Calculated properties

| Compound | Symmetry | Case | Theory | Remark | Result | lab value |
|---|---|---|---|---|---|---|
| trigonal TaNbSi<sub>2</sub>C<sub>4</sub> | P3m1 | gallium atom occupying a silicon lattice site (site 1 of 2), 1 in 8 | PBEsol | - | substitution energy 0.80 eV | - |
| 1T-SnSe2 | P-3m1 | - | PBE+D3(BJ) | - | volume 25.6 Å³/atom | volume = 25.73 Å³/atom (diffraction) |
| Sn2MgCdO4 | - | sheet | r2SCAN | doubtful | ionization potential 5.68 eV | - |
| fcc palladium | - | (110) surface plane, 12.5 Å film | revPBE | - | theoretical band gap 0.00 eV | bulk Pd (Fm-3m): band gap = 0 eV (a metal, no gap) |
| monoclinic CdMgZn<sub>2</sub>O<sub>4</sub> | Pm | - | MACE-MPA-0 (machine-learned potential) | - | shear modulus (Hill average) 31.98 GPa; Young's modulus (Hill average) 87.31 GPa; highest zone-centre vibration of the computed cell 526.0 cm⁻¹; energy of mixing from CdZn3O4 and CdMg3O4 in the Pm structure -2.083 meV/atom; Poisson's ratio (Hill average) 0.365; longitudinal speed of sound in a polycrystal 5.413 km/s | - |
| Ti2MoAl | Fm-3m | (110) surface, 6.7 Å film | LDA | - | density of states within about 0.2 eV of the Fermi level 1.086 states/eV per atom | - |
| ordered PbS0.25Se0.25Te0.5 | Pmm2 | neutral sulfur on the tellurium site (S_Te) (site 1 of 2), 32-atom cell, from the pure elements | PBEsol | - | formation energy -0.28 eV | - |
| hexagonal ordered Hf<sub>0.5</sub>Ti<sub>0.5</sub>N | P-6m2 | neutral boron in an interstitial position, 36-atom cell, from the pure elements | LDA | doubtful: it includes the strain energy of another functional's geometry | formation energy 3.59 eV | - |
| half-Heusler ScPdSb | - | neutral copper in an interstitial position, 24-atom cell, from the pure elements | PBEsol | - | formation energy 1.17 eV | - |
| trigonal Co<sub>2</sub>NiSi<sub>6</sub> | P-3m1 | (10-10) surface plane, 13.0 Å film | LDA | - | density of states within about 0.2 eV of the Fermi level 0.372 states/eV per atom | - |
| aluminum nitride (AlN) | - | (10-10)-oriented film, about 8 Å thick, with Sc for the outermost Al | PBE | - | theoretical smallest direct gap 1.754 eV | - |
| tetragonal NiCuAl<sub>2</sub> | P4/mmm | (110) surface plane, 6.2 Å film | PBE | - | work function 4.64 eV | - |
| monoclinic MnFe<sub>2</sub>Ni<sub>3</sub> | P2/m | - | PET-OMat-S (machine-learned potential) | - | volume 11.4 Å³/atom | - |
| tetragonal MoNi | P4/mmm | (110) surface plane, 7.4 Å film | PBEsol | - | surface energy 2.80 J/m2 | - |
| trigonal Pd<sub>6</sub>GeSi<sub>2</sub> | P3 | bismuth atom occupying a silicon lattice site (site 1 of 2), 1 in 6 | PBE | - | substitution energy 1.72 eV | - |
| B1 cadmium oxide | - | (110) surface plane, 10.1 Å film | MACE-MPA-0 (machine-learned potential) | - | surface energy 1.09 J/m2 | CdO (Fm-3m): mean surface energy = 0.5 J/m² (rough surface enthalpy from heat of dissolution of powder, heat of solution calorimetry) |
| B4N3P | R-3m | sheet, 2 layers | HSE06@PBE | - | theoretical smallest direct gap 4.380 eV | - |
| trigonal NiCuAl | P3m1 | (11-20) surface plane, 5.4 Å film | PBE | - | surface energy 1.41 J/m2 | - |
| monoclinic ordered MoS<sub>1.5</sub>Se<sub>0.5</sub> | P2<sub>1</sub>/m | two-dimensional crystal, 2 layers | optB88-vdW | - | theoretical smallest direct gap 1.574 eV | - |
| trigonal MnZnS<sub>2</sub> | P3m1 | silver atom occupying a manganese lattice site, 1 in 9 | PBEsol | not the ground state | lattice constant a 3.830 Å; lattice constant c 6.339 Å; mean distance from the doped site to its 4 nearest neighbours 2.466 Å; change in volume per atom -0.657 % | - |
| B2 ZrRu | Pm-3m | - | PBE | - | lattice constant a 3.270 Å; density 9.132 g/cm³; mean distance to the nearest neighbour 2.832 Å; mean distance from Zr to its 8 nearest neighbours 2.832 Å | a = 3.253 Å (diffraction) |
| rhombohedral CoAlO<sub>3</sub> | R-3 | (10-11) surface plane, 7.9 Å film | PBE | doubtful: it includes the strain energy of another functional's geometry | surface energy 2.32 J/m2 | - |
| Ga2AlP3 | P3m1 | (11-20) surface, 7.7 Å film | HSE06@PBE | - | theoretical band gap 1.93 eV | - |
| orthorhombic HfTiN | Pmn2<sub>1</sub> | (100) surface plane, 6.2 Å film | PBEsol | - | mean distance to the nearest neighbour 2.023 Å; distance between the film's outermost nuclei 4.578 Å; shortest distance between two atoms 1.898 Å | - |